Within DFT (PBE), Y₃Sc₃RuTe₂ [P6̄2m, no. 189] is found to have a theoretical electronic band gap of 0.00 eV.
Within DFT (r2SCAN), LiZrSiAs [P4/nmm, no. 129] is found to have a magnetic moment per atom of 0.00 μB per atom.
Within r2SCAN+rVV10, CoCu₂Be₂ [I4/mmm, no. 139] is found to have a magnetic moment per atom of 0.00 μB per atom.
Experiment gives BaPbO3 (C2/m) a volume of 15.47 Å³/atom (diffraction). cubic perovskite BaPbO₃ was studied in r2SCAN+rVV10, where its cell volume per atom equals 15.6 Å^3/atom.
LiMgCd₂ [Fm3̄m, no. 225] was studied in r2SCAN, from the optical spectrum, where its free-carrier plasma frequency ωp equals 8.04 eV.
Within r2SCAN+rVV10, K2S2 [P-62m] is found to have a static dielectric constant κ of 5.2.
In₃BS₃ [P2₁/m, no. 11] was studied in hybrid DFT (HSE06), where its theoretical electronic band gap equals 1.27 eV.
YbNi₄Si [Cmmm, no. 65] was studied in DFT (PBE), where its formation energy equals -0.50 eV/atom.
Li₄PdH₄ [Cmcm, no. 63] was studied in DFT (r2SCAN), where its cell volume per atom equals 9.2 Å^3/atom.
Within HSE06 with spin-orbit coupling, AgBiHgI₆ [P312, no. 149] is found to have a spin splitting at the bottom of the conduction band with the HSE06 hybrid functional of 442 meV, a bandgap calculated using HSE06 with SOC of 0.42 eV, a HSE06 spin splitting at the valence band maximum of 106 meV, a HSE06 lowest direct band gap minus fundamental band gap, both including spin–orbit coupling of 0.30 eV and a HSE06 VBM valley splitting of 106 meV.
Within r2SCAN, from the optical spectrum, TaBr₂F₂ [Cmmm, no. 65] is found to have a free-carrier plasma frequency ωp of 2.42 eV.
Within hybrid DFT (HSE06), K₃Pb₂Sn₄H₃ [P31m, no. 157] is found to have a theoretical electronic band gap of 0.63 eV.